{"compound": "Ta₃HfSe₅O₃", "space_group": "Pmm2", "method": "GGA-PBE", "remark": "doubtful: it includes the strain energy of another functional's geometry", "formation energy from the elements [eV per atom]": -1.41}
{"compound": "PtIr₇", "space_group": "P1̄", "system": "Au on the Pt site, 1 in every 4 substituted", "method": "GGA-PBE", "a-axis length [Å]": 2.753, "b-axis lattice constant [Å]": 4.757, "c lattice constant [Å]": 9.116, "⟨d⟩ from the doped site to its 12 NNs [Å]": 2.785, "volume change per atom [%]": 0.427}
{"compound": "Li₃Na₃Cl₄Br₂", "space_group": "C2/m", "method": "GGA-PBEsol", "avg. distance from Li to its 6 NNs [Å]": 2.682, "avg. distance from Na to its 6 NNs [Å]": 2.798}
{"compound": "MoSeTe", "space_group": "P3̄m1", "system": "two-dimensional structure, 1 layer thick", "method": "MACE-MPA-0+D3(BJ) (machine-learned potential)", "energy of cleavage [J/m^2]": 0.53}
{"compound": "Ta5Si3", "space_group": "Fmmm", "system": "Sb substituting for Si (10-fold site), 1 in 12", "method": "GGA-PBEsol", "substitutional energy [eV]": 1.77}
{"compound": "YTaO₄ (yttrium orthotantalate)", "space_group": "Cmmm", "method": "GGA-PBE", "V/N [A^3/atom]": 13.5, "experiment": "YTaO4 (P2/c): volume 12.25 Å³/atom (diffraction)"}
{"compound": "wurtzite aluminium arsenide", "system": "neutral As vacancy, 48 atoms per supercell", "method": "PBE0", "remark": "doubtful", "calculated largest gap near E_F [eV]": 1.325, "experiment": "undoped AlAs (F-43m): band gap 2.16 eV"}
{"compound": "ScNbCS", "space_group": "R3m", "method": "DFT-LDA", "density of states within about 0.4 eV of the Fermi energy [states/eV per atom]": 0.368}
{"compound": "Ti₆CN₅", "space_group": "P1̄", "system": "P on the N site (site 1 of 3), 1 in every 10 substituted", "method": "r²SCAN", "substitutional energy [eV]": 4.11}
{"compound": "GeSn₂N₄", "space_group": "I4̄2d", "method": "SevenNet-l3i5 (machine-learned potential)", "Hill-averaged shear modulus G_H [GPa]": 63.78, "VRH-averaged elastic modulus E [GPa]": 165.7, "c11 [GPa]": 208.3, "c12 [GPa]": 130.5, "c13 [GPa]": 89.77, "c33 [GPa]": 206.1}
{"compound": "In₂GaScO₆", "space_group": "R3", "method": "SevenNet-l3i5 (machine-learned potential)", "V/N [A^3/atom]": 12.1}
{"compound": "Ta2RuCo", "space_group": "P4/mmm", "method": "PBE+rVV10L", "remark": "not the ground state", "density of states within about 0.2 eV of the Fermi energy [states/eV per atom]": 0.990, "electron spin polarization in an energy window around E_F [%]": -10.43, "maximum local spin moment [μ_B]": 1.195}
{"compound": "α-Ga2O3", "space_group": "R-3c", "system": "(0001) surface, 6.7 Å film", "method": "HSE06@PBE", "electron affinity χ [eV]": 3.61, "experiment": "Ga2O3 (C2/m): electron affinity 4 eV"}
{"compound": "cubic diamond (carbon)", "method": "GGA-PBEsol", "compression modulus [GPa]": 451, "experiment": "bulk modulus 442 GPa (diamond, isothermal)"}
{"compound": "MoP₂ (molybdenum diphosphide)", "space_group": "Cmc2₁", "method": "vdW-DF2", "density of states within about 0.2 eV of the Fermi energy [states/eV per atom]": 0.173}
{"compound": "Sn₂CdNi", "space_group": "P3̄m1", "system": "(101̄0) surface plane, 11.0 Å thick", "method": "GGA-PBEsol", "average nearest-neighbor distance ⟨d_NN⟩ [Å]": 2.601, "film thickness t from the outermost nuclear positions [Å]": 9.578, "minimum nearest-neighbour distance [Å]": 2.537}
{"compound": "MgZnSe2", "space_group": "P63mc", "method": "PBE0@PBE", "calculated minimum direct band gap [eV]": 3.239}
{"compound": "GaAgCs₂F₆", "space_group": "Fm3̄m", "system": "(1 1 0) surface plane, 9.5 Å thick", "method": "CHGNet 0.3.0 (machine-learned potential)", "surface energy γ [J/m^2]": 0.24}
{"compound": "CsCl-type MnNi", "system": "(1 1 0) surface plane, 6.2 Å thick", "method": "GGA-PBEsol", "magnetization M [μB/atom]": 2.21}
{"compound": "Zn₃S₂Se", "space_group": "I4̄m2", "system": "with -1.5% equibiaxial strain applied parallel to (001)", "method": "mBJ", "calculated largest gap near E_F [eV]": 3.361, "calculated electronic gap between occupied and empty levels [eV]": 3.361}
{"compound": "ordered In₀.₅Al₀.₅N", "space_group": "R3m", "system": "(112̄0) surface plane, 8.3 Å thick", "method": "PBEsol+D3", "calculated minimum direct band gap [eV]": 0.789, "experiment": "In0.5Al0.5N (alloy, wurtzite, P63mc): optical gap 2.56 eV (film, sputtered on sapphire, degenerate n-type 10^20-10^21 cm-3, Burstein-Moss shifted)"}
{"compound": "3C-carborundum", "method": "DFT-LDA", "V/N [A^3/atom]": 10.2, "experiment": "volume 10.35 Å³/atom (diffraction)"}
{"compound": "In2AsSb", "space_group": "R-3m", "system": "(11-20) surface, 6.2 Å film", "method": "GGA-PBE", "average nearest-neighbor distance ⟨d_NN⟩ [Å]": 2.826, "film thickness t from the outermost nuclear positions [Å]": 4.407, "minimum nearest-neighbour distance [Å]": 2.744}
{"compound": "ordered Mg₀.₅Cd₀.₅GeAs₂", "space_group": "I4̄", "system": "neutral Cd vacancy, 32-atom supercell, elemental reference states", "method": "GGA-PBE", "remark": "doubtful", "defect formation enthalpy ΔH_f [eV]": 2.20}